DFT results

Compound & Symmetry & System & experimental value & Method & Remark & Result \\
\hline
Ga3Al2B3P8 & P222 & - & - & MGGAC & - & me* 0.40 m0 \\
FeB-type TiSi & Pnma & (110) surface, 4.7 Å film & - & vdW-DF-cx & - & work function φ 4.3 eV \\
(100) Ir2Mg2Sr surface & I4/mmm, #139 & 10.9 Å thin film & - & PET-OMAD-S (machine-learned potential) & - & E_surf 1.2 J/m² \\
8H-SZn & - & substitutional Bi on the S site (BiS) (site 1 of 4), site fraction 1/32 & - & r2SCAN & - & a-axis lattice constant 3.822 Å; unit-cell edge length c 25.14 Å; ⟨d⟩ from the doped site to its 4 NNs 2.593 Å; per-atom volume change ΔV/V0 1.529 % \\
Ga2Al3N4P & I-4m2 & As substituting for N (next to 4 Al), 12.5% As & - & MVS & - & calculated energy gap between occupied and unoccupied states 0.109 eV \\
(11-20) In2La2NiPt3 surface & P3m1, #156 & 9.1 Å thin film & - & optB88-vdW & doubtful: it includes the strain energy of another functional's geometry & E_surf 1.2 J/m² \\
(11-20) CuLaS2 surface & P3m1, #156 & 10.1 Å thin film & - & r2SCAN & - & E_surf 0.5 J/m² \\
(11-20) N4TiVZr2 surface & R3m, #160 & 7.7 Å thin film & - & optPBE-vdW & - & work function φ 3.5 eV \\
C2MgZr3 & P63/mmc, #194 & neutral C self-interstitial (C(i)), simulation box of 36 atoms & - & PBEsol & - & density of states N(E) averaged over approximately EF ± 0.4 eV 0.519 states/eV per atom \\
(10-10) Hf2N4Zr3 surface & P-3m1, #164 & 5.6 Å thin film & - & PBEsol & - & E_surf 2.7 J/m² \\
AlTi3 & Pmmn, #59 & - & AlTi3 (P63/mmc): volume = 16.72 Å³/atom (300 K, diffraction) & PET-OMat-S (machine-learned potential) & - & atomic volume 17 A^3/atom \\
(001) FeSi-type GaPd surface & - & 12.2 Å thin film & - & HSE06 & doubtful: it includes the strain energy of another functional's geometry & E_surf 1.2 J/m² \\